DFT results

With HSE, we obtain for RhGe in Pnma an average volume per atom of 15 Å3/atom. When RhGe (Pnma) is measured, the volume is 15.01 Å³/atom (diffraction).

With RPBE, we obtain for SrCd2Sb2 in P-3m1 a unit-cell edge length a of 4.856 Å and a lattice parameter c of 8.027 Å. Experiment gives SrCd2Sb2 (P-3m1) a = 4.709, c = 7.822 Å (diffraction).

Calculations on Pd(IO₃)₂ (palladium iodate) in Pbca with rVV10 yield a ΔHf of -0.4 eV per atom.

Calculations on Cs1 Hg1 Se3 Y1 in Cmcm with r2SCAN+rVV10 yield a calculated electronic band gap of 1.8 eV. As measured, Cs1 Hg1 Se3 Y1 (Cmcm) has a band gap of 2.54 eV (orthorhombic, single crystal, (001) face, measured on (001) crystal face).

Calculations on Cs1 Ho1 Te3 Zn1 in Cmcm with B3LYP yield a ΔHf of -1.3 eV per atom.

Calculations on HoPO₄ (holmium phosphate) in I4₁/amd with LAK yield a unit-cell edge length a of 6.890 Å and a lattice parameter c of 6.036 Å. Experimentally, HoPO4 (I41/amd) has a = 6.877, c = 6.018 Å (xenotime, single crystal, single-crystal X-ray diffraction).

With HSE, we obtain for Ge1 Li2 Zn1 in F4̄3m a calculated lowest direct bandgap of 1.24 eV.

With PET-OMat (a learned potential that was trained on PBE), at its own relaxed structure and not DFT's, we obtain for antifluorite lithium oxide an average volume per atom of 8 Å3/atom. Measurements on it find a volume of 8.19 Å³/atom (diffraction).

Calculations on LiSrBO3 in P21/c with GGA-PBE yield a ΔHf of -2.6 eV per atom.

Calculations on A15 V₃Ir with revPBE+D3 yield an average volume per atom of 13 Å3/atom. As measured, it has a volume of 13.70 Å³/atom (diffraction).

Calculations on zinc-blende boron arsenide (on the r2SCAN structure) with HSE06 with spin-orbit coupling yield a calculated lowest direct bandgap of 3.89 eV. When it is measured, the smallest direct gap is 4.12 eV (298 K, ellipsometry).

Calculations on orthorhombic silicon diselenide with RPBE (remark: it relaxed far from the starting structure) yield a unit-cell edge length a of 7.404 Å, a b of 13.010 Å and a lattice parameter c of 5.978 Å. In experiments on SiSe2 (Ibam), a = 5.76, b = 6.03, c = 9.76 Å (diffraction, on the paper's own axes).

Calculations on inyoite (CaB₃O₃(OH)₅·4H₂O) with HSE06+D3 yield an average volume per atom of 8 Å3/atom.

With AM05, we obtain for CeN (cerium nitride) in Fm3̄m a ΔHf of -1.5 eV per atom. Measurements on it find a formation enthalpy of -331 kJ/mol, or -1.715 eV/atom (298 K).

With HSE, we obtain for SrHfO₃ (strontium hafnate) in Pnma a calculated lowest direct bandgap of 5.85 eV. In the lab, SrHfO3 (Pnma) shows a band gap of 6.1 eV (film, spectroscopic ellipsometry).

With rVV10, we obtain for Fe₂SiO₄ (iron orthosilicate) in Pnma an average volume per atom of 11 Å3/atom. Measurements on it find a volume of 10.96 Å³/atom (296 K, diffraction).

Calculations on monoclinic Cu₆Sn₅ with r2SCAN+D3 yield a stiffness matrix element C33 of 158 GPa, a stiffness matrix element C44 of 40.3 GPa and a stiffness matrix element C66 of 45.2 GPa.

With B3LYP, we obtain for bertrandite Be₄Si₂O₇(OH)₂ a unit-cell edge length a of 8.767 Å, a b of 15.456 Å and a lattice parameter c of 4.605 Å. When it is measured, a = 8.713, b = 15.268, c = 4.568 Å (diffraction, on the paper's own axes).

Calculations on EuTiO3 in Pm-3m with r²SCAN yield a bulk modulus B0 of 196 GPa. Experiment gives it a bulk modulus of 180.9 GPa (cubic perovskite, powder, 300 K, high-pressure x-ray diffraction).

With optB88-vdW, we obtain for tetragonal potassium superoxide a magnetic moment of 0.3 μB/atom.

Calculations on orthorhombic SiP in Cmc21 with revTPSS yield a unit-cell edge length a of 3.503 Å, a b of 20.349 Å and a lattice parameter c of 14.834 Å. Experimentally, SiP (Cmc21) has a = 3.526, b = 20.563, c = 13.666 Å (single crystal, 293 K, single-crystal X-ray diffraction, on the paper's own axes).

Calculations on CaTaO₂N (calcium tantalum oxynitride) in Pmc2₁ (on the r2SCAN structure) with B3LYP yield a calculated electronic band gap of 3.1 eV. Measurements on CaTaO2N (alloy, Pnma) find a band gap of 2.6 eV.

Calculations on monoclinic nickel diphosphide in C2/c with r²SCAN yield a ΔHf of -0.4 eV per atom. Experiment gives it a formation enthalpy of -40 kcal/mol (298 K).

With HSE, we obtain for rock-salt terbium nitride a unit-cell edge length a of 4.921 Å. Measurements on it find a = 4.933 Å (NaCl type).